Within PET-MAD-S 1.6 (machine-learned potential), MgCdSe2 (space group R-3m) is found to have a formation energy of -1.05 eV per atom.
alpha-GeTe (space group R3m) (+1.2% biaxial strain in the (0001) plane) was studied in GGA-PBEsol, where its transverse speed of sound in a polycrystal equals 2.145 km/s and its elastic Debye temperature equals 236.9 K. Experimentally, unstrained GeTe (R3m) has a transverse speed of sound of 1.74 km/s (polycrystal, 300 K, resonant ultrasound) and a Debye temperature of 166 K (calorimetric, low-temperature limit).
tantalum phosphide (TaP) (space group P-6m2, hexagonal) (at the lattice parameters of MoP) was studied in vdW-DF-C09, where its density of states within about 0.2 eV of the Fermi level equals 0.153 states/eV per atom and its mean Fermi velocity equals 4.510 10⁵ m/s.
NiAs-type VP (space group P63/mmc) was studied in r²SCAN, where its density of states within about 0.2 eV of the Fermi level equals 0.619 states/eV per atom, its Drude plasma energy (mean over directions) equals 3.112 eV, its Drude plasma energy (in the basal plane) equals 2.905 eV, its Drude plasma energy (along c) equals 3.489 eV, its resistivity times mean free path, ρλ (mean over directions) equals 15.39 10⁻¹⁶ Ω m² and its resistivity times mean free path, ρλ (in the basal plane) equals 17.25 10⁻¹⁶ Ω m².
Within LDA, Al3P2As (space group Imm2) is found to have a hole mass (harmonic mean over directions) of 0.346 m_e, a shear modulus (Hill average) of 47.10 GPa, a Young's modulus (Hill average) of 119.0 GPa, a Poisson's ratio (Hill average) of 0.263 and a Vickers hardness (empirical estimate) of 7.111 GPa.
scandium aluminum nitride (Sc2AlN3) (space group I4/mmm, tetragonal) (+4.5% axial strain in the [001] direction) was studied in GGA-PBEsol, where its volume equals 10.6 Å³ per atom.
YCdPb intermetallic (space group F-43m, cubic) was studied in PET-OMAD-S (machine-learned potential), where its lowest optical phonon at the zone centre (negative if imaginary) equals 97.48 cm⁻¹.
Within SevenNet-0 (machine-learned potential), NbWC (space group P4/nmm) is found to have a lowest optical phonon at the zone centre (negative if imaginary) of 104.4 cm⁻¹.
Within GGA-PBEsol, B1 HfN is found to have a Poisson's ratio (Hill average) of 0.257, a longitudinal speed of sound in a polycrystal of 6.070 km/s, a transverse speed of sound in a polycrystal of 3.469 km/s and an elastic Debye temperature of 511.1 K. Experimentally, it has a Poisson's ratio of 0.25 (cubic) and a Debye temperature of 421 K (calorimetric).
B1 BaSe (-0.75% isotropic strain within the (001) plane) was studied in GW (G0W0@LDA), where its calculated band gap equals 2.82 eV. In experiments on unstrained BaSe (Fm-3m), the band gap is 3.58 eV.
Within WC, Ta2WCN2 (space group P-6m2) is found to have a density of states within about 0.2 eV of the Fermi level of 0.273 states/eV per atom.
Ruddlesden-Popper SnBa2O4 (space group I4/mmm, tetragonal) (under an applied pressure of 3 GPa) was studied in GGA-PBEsol, where its lattice constant a equals 4.115 Å, its lattice constant c equals 13.07 Å, its density equals 6.864 g/cm³, its mean distance to the nearest neighbour equals 2.202 Å, its shortest distance from Sn to its first shell of neighbours equals 2.058 Å and its longest distance from Sn to its first shell of neighbours equals 2.066 Å. Experiment gives SnBa2O4 (I4/mmm) a density of 6.4 g/cm³ (nanostructure, experimental, nanocrystalline powder, hydrostatic in toluene). Experiment gives SnBa2O4 (I4/mmm) at ambient pressure a = 4.13, c = 13.27 Å.